Calculations on IrCrTi2(110) in No. 225 (slab thickness = 4.3 Å) with r2SCAN yield a calculated band-gap energy of 0.00 eV.

With vdW-DF-cx, we obtain for GaSb (gallium(III) antimonide) in No. 136 a calculated band-gap energy of 0.00 eV. In experiments on GaSb (phase not stated), the band gap is 0.7 eV (300 K, bulk).

With HSE06, we obtain for the (11-20) surface of CaRuO3 (calcium ruthenium trioxide) in No. 167 (slab thickness = 8.2 Å) (remark: doubtful) a calculated band-gap energy of 0.96 eV. When bulk CaRuO3 (Pnma) is measured, the band gap is 0 eV (a metal, no gap).

With PBEsol, we obtain for Sn4AuNi2(10-11) in No. 166 (slab thickness = 3.6 Å) a calculated band-gap energy of 0.00 eV.